crystal & space group & system & theory & calculated bandgap [eV] & lab value \\
\hline
Y3Au2Ga & P4/mmm & +1.5% uniaxial strain along [100], other dimensions held & HSE & 0.00 & - \\
LaTeF & No. 194 & - & LDA & 0.83 & - \\
Cd$_{5}$PbS$_{4}$Se$_{2}$ & No. 156 & - & GGA-PBEsol & 0.87 & - \\
1T-VSe2 & P-3m1 & +4.5% shear strain between [1-100] and [11-20] & r2SCAN+D3(BJ)+SOC & 0.00 & - \\
Ga$_{4}$NP$_{2}$As & No. 8 & (001)-plane biaxial strain: +1.2% & Hartree-Fock & 6.28 & - \\
ScPdAg & No. 63 & +1.5% [010]/[100] shear strain & HSE12s & 0.00 & - \\
Mo$_{6}$Sn$_{2}$O & No. 164 & - & GGA-PBEsol & 0.00 & - \\
ScMoCr$_{4}$ & No. 216 & - & LDA & 0.00 & - \\
SnGeSSe & No. 160 & (0001)-plane biaxial strain: +1.5% & r²SCAN & 0.44 & - \\
Ti$_{2}$Rh$_{2}$Co$_{3}$Ni & No. 69 & +1.2% strain applied along the [001] axis & mBEEF & 0.00 & - \\
Cu$_{2}$ZnSnS$_{2}$Te$_{2}$ & No. 42 & P = 4 GPa & mBEEF & 0.00 & - \\
Pb2SeTe & R-3m & -3% biaxial strain in the (0001) plane & HSE & 0.38 & unstrained PbSe0.5Te0.5 (alloy, Fm-3m): band gap = 0.3 eV (300 K, optical gap) \\